We ran PBE+D3(BJ) on a two-dimensional crystal of rhombohedral S2W (N = 5 layers) (remark: doubtful) and found that its VBM depth below vacuum is 4.84 eV. Measurements on S2W (R3m) find an ionisation energy of 5.74 eV (film, 1 layer).